Simulation summary

* cubic Na2PbCuBr6 (Fm-3m): PBEsol volume 30.9 Å³ per atom
* trigonal HfMo5CN5 (P3m1): PET-OMAD-S (machine-learned potential) volume 10.1 Å³ per atom
* rhombohedral Mg2SbBr (R3m): LDA volume 30.7 Å³ per atom
* rhombohedral BaAl2PbO6 (R32), pressurized to 4.5 GPa: PBE volume 11.4 Å³ per atom
* monoclinic Pd3Ni5Si8 (Pm): PBE volume 13.3 Å³ per atom
* monoclinic AlLuTa2O8 (P2): PBEsol volume 11.3 Å³ per atom
* orthorhombic Sm2Co3Al9 (Cmcm): PBE volume 16.2 Å³ per atom
* fcc Ag: PBE volume 18.0 Å³ per atom [experiment: volume 17.06 Å³/atom (diffraction)]
* IrCoCuAl (F-43m): PBE volume 12.7 Å³ per atom
* rhombohedral Sc2O3 (R-3): rigid-ion Morse (force field) volume 12.4 Å³ per atom [experiment: Sc2O3 (Ia-3): volume 11.92 Å³/atom (diffraction)]
* cubic CeOTe (F-43m): MACE-MPA-0 (machine-learned potential) volume 26.3 Å³ per atom
* rhombohedral GeTi3O8 (R3m), (0001)-plane biaxial strain: +1.2%: LDA volume 22.9 Å³ per atom
* monoclinic La2YLuO6 (P2_1/c), (001)-plane biaxial strain: +3%: MACE-MPA-0 (machine-learned potential) volume 15.5 Å³ per atom
* Sc2Pt8GaSb (R3m), at 12 GPa: PET-OMAD-S (machine-learned potential) volume 16.3 Å³ per atom
* rhombohedral H2ZrMoO6 (R-3): r²SCAN volume 9.1 Å³ per atom
* rhombohedral YCdInO4 (R3m), pressurized to 7.5 GPa: PBEsol volume 14.2 Å³ per atom
* TaWCo6 (P-6m2), no spin: PBEsol volume 11.3 Å³ per atom
* rhombohedral SrSc2NbO6 (R32), pressurized to 4.5 GPa: r²SCAN+SOC volume 12.3 Å³ per atom
* MoCl6 (Im-3m): rev-vdW-DF2 volume 33.9 Å³ per atom
* orthorhombic ordered Ba0.5Sr0.5ZrO3 (Pmm2), -0.5% strain applied along the [010] axis: rigid-ion Morse (force field) (remark: doubtful) volume 14.5 Å³ per atom
* Te2SO9 (Cmmm): SevenNet-0 (machine-learned potential) volume 13.4 Å³ per atom
* BaSr2MgGe2O8 (P-3m1), -4.5% biaxial strain in the (0001) plane: rigid-ion Morse (force field) volume 13.4 Å³ per atom
* tetragonal SiWO5 (I4mm): MACE-MPA-0 (machine-learned potential) volume 15.3 Å³ per atom
* Ge3Si5 (Amm2), -1.6% uniaxial strain along [010]: LDA volume 20.4 Å³ per atom